compound, symmetry, method, a-axis length [Å], c-axis length [Å], measured
tetragonal sodium aluminum germanide (NaAlGe), No. 129, r2SCAN+D3, 4.119, 7.276, "a = 4.163, c = 7.415 Å (anti-PbFCl type, tetragonal, XRD)"